Calculated properties

According to hybrid DFT (HSE06), Cs2PtF6 (Fm-3m) has a cell volume per atom of 21 Å³/atom.
At the HISS level, GeLaRuSi$_{2}$ (Fmm2) shows a cell volume per atom of 18 Å³/atom.
According to PET-OMat-S (machine-learned potential), sodium yttrium oxide (P6$_{3}$/mmc) (-2% axial strain in the [11-20] direction) has a cell volume per atom of 14 Å³/atom. In the lab, unstrained NaYO2 (C2/c) shows a volume of 13.62 Å³/atom (diffraction).
According to DFT (PBEsol), MoAs2 (C2/m) (+3% uniaxial strain along [001]) (remark: without LO-TO splitting) has a maximum zone-center phonon frequency (no LO-TO splitting) of 308 cm^-1.
According to PET-OMAD-S (machine-learned potential), Al$_{2}$LiTi$_{3}$ (Cmmm) has a formation energy per atom of -0.1 eV atom⁻¹.
At the PBEsol+D3 level, CuK$_{4}$RbSb$_{2}$ (R-3m) shows a wavenumber of the lowest-lying optical phonon at the Brillouin zone centre (negative if imaginary) of 37.15 cm^-1.
According to TM, cubic potassium tantalate (starting from the P4mm structure) has a theoretical smallest direct gap of 2.826 eV. When it is measured, the smallest direct gap is 4.15 eV (295 K, spectroscopic ellipsometry).
According to HISS+SOC, WOF3 (Cmcm) (+0.8% biaxial strain in the (100) plane) has a theoretical energy band gap of 0.0 eV.
According to DFT (PBEsol), Ca4BiTe2I (I4/mmm) has a Debye temperature from elastic constants of 220.0 K.
At the PBEsol+SOC level, FeRbSe$_{2}$ (C2/c) ((010) in-plane biaxial strain of +1.6%) shows a largest local spin magnetic moment μ$_{spin}$ of 3.097 Bohr magnetons and a maximum absolute site-resolved orbital moment m$_{orb}$ of 0.078 Bohr magnetons. In the lab, unstrained FeRbSe2 (C2/c) shows an ordered moment of 2.66 μB (for Fe, moment perpendicular to chain).
According to PET-OMat-S (machine-learned potential), Al$_{2}$B$_{3}$N$_{5}$ (I-4m2) (at 2 gigapascals) has a wavenumber of the lowest-lying optical phonon at the Brillouin zone centre (negative if imaginary) of 204.4 cm^-1.
According to DFT (PBEsol), AgAl$_{2}$Cu$_{2}$Pt$_{3}$ (Fmmm) has a near-Fermi-level density of states (DOS, window half-width ≈ 0.4 eV) of 0.269 states/eV per atom, a G$_{Hill}$ of 77.40 GPa, a VRH Young's modulus of 205.4 GPa, a highest Γ-point phonon frequency of the simulation cell of 291.0 cm^-1, a ν$_{VRH}$ of 0.327 and a polycrystalline P-wave velocity of 4.795 km/s.
According to hybrid DFT (HSE06), LaYRhGe (Amm2) has a wavenumber of the lowest-lying optical phonon at the Brillouin zone centre (negative if imaginary) of 13.29 cm^-1.
According to WC, CaYZn (I4mm) has a theoretical energy band gap of 0.0 eV.
According to r²SCAN+D3(BJ)-ATM, BeO2 (Pa-3) (+1% biaxial strain in the (001) plane) has a theoretical energy band gap of 4.8 eV.
According to hybrid DFT (HSE06), CsK4ClI4 (Immm) has a cell volume per atom of 45 Å³/atom.
At the hybrid DFT (HSE06) level, gallium oxide (Pnnm) shows a theoretical energy band gap of 3.4 eV. In the lab, Ga2O3 (β, C2/m) shows a band gap of 4.85 eV (approximate).
At the r²SCAN+D3(BJ) level, BiF$_{12}$MgSb (P1) (+3% biaxial (001) strain at constant perpendicular cell length) shows a nearest-neighbor distance averaged over all atoms of 1.942 angstrom, a shortest F nearest-neighbour distance of 1.853 angstrom and a longest center-to-vertex distance in the F coordination polyhedron of 2.071 angstrom.
At the PET-OMat-S (machine-learned potential) level, CrMn$_{2}$ReTa$_{2}$ (C2/m) shows a bulk modulus K of 223 GPa.
At the RPA@r²SCAN level, Al$_{2}$W (Cmcm) shows a formation energy per atom of -0.1 eV atom⁻¹.
At the PET-OMat-S (machine-learned potential) level, B$_{3}$InN$_{4}$ (P-43m) shows a G$_{Hill}$ of 120.7 GPa, a VRH Young's modulus of 312.6 GPa, a highest Γ-point phonon frequency of the simulation cell of 955.2 cm^-1, an E$_{mix}$ (ref. BN and InN, both F-43m) of 726.4 meV/atom, a ν$_{VRH}$ of 0.295 and an empirically predicted hardness H$_{V}$ of 18.22 GPa.
According to DFT (PBEsol), AgAuCa$_{2}$Te$_{6}$Y$_{2}$ (Amm2) ((001) in-plane biaxial strain of +2%) (remark: doubtful) has a mean electronic dielectric constant ε$_{∞}$ of 11.08 and a long-wavelength refractive index n$_{∞}$ averaged over polarisation directions of 3.328.
At the PET-OMAD-S (machine-learned potential) level, ordered In$_{0.5}$Al$_{0.5}$P$_{0.5}$Sb$_{0.5}$ (Pmm2) (constrained to the InGaPSb lattice) (remark: without LO-TO splitting) shows a maximum zone-center phonon frequency (no LO-TO splitting) of 386 cm^-1.
According to hybrid DFT (HSE06), Cl$_{6}$LuRb$_{3}$ (R-3) (remark: without LO-TO splitting) has a maximum zone-center phonon frequency (no LO-TO splitting) of 265 cm^-1.
According to DFT (PBEsol), zinc metasilicate (Amm2) has a wavenumber of the lowest-lying optical phonon at the Brillouin zone centre (negative if imaginary) of 74.32 cm^-1, a mean electronic dielectric constant ε$_{∞}$ of 2.925, an average κ$_{L}$ at 300 K of 8.259 W/m·K, a Tr(κ$_{L}$)/3 at 300 K with zero isotopic mass variance of 8.341 W/m·K and a long-wavelength refractive index n$_{∞}$ averaged over polarisation directions of 1.710. Measurements on ZnSiO3 (amorphous) find a refractive index of 1.65 (at 589 nm).
According to mBJ, AgO$_{3}$Te (P2$_{1}$/m) has a theoretical energy band gap of 2.0 eV.
At the HSEsol level, La$_{2}$PdZn (Amm2) shows a theoretical energy band gap of 0.0 eV.
At the DFT (PBEsol) level, ordered Mg$_{0.5}$Cd$_{0.5}$O (I-42d) (remark: doubtful) shows a static relative permittivity of 8.
According to DFT (r2SCAN), Mo2Pb3Sb (Fmm2) (on the lattice of Mo2Sn3Sb) has a nearest-neighbor distance averaged over all atoms of 2.840 angstrom and an average Pb-site bond length (15 nearest neighbors) of 3.287 angstrom.
At the hybrid DFT (HSE06) level, Si$_{5}$Sn (P3m1) shows a theoretical energy band gap of 0.6 eV.
According to DFT (PBEsol), Br$_{5}$Cs$_{2}$HfI (I4mm) has a cell volume per atom of 36 Å³/atom.
At the r²SCAN+rVV10 level, Mn$_{3}$Ni$_{6}$PdPt$_{2}$ (C2/m) shows a cell volume per atom of 12 Å³/atom.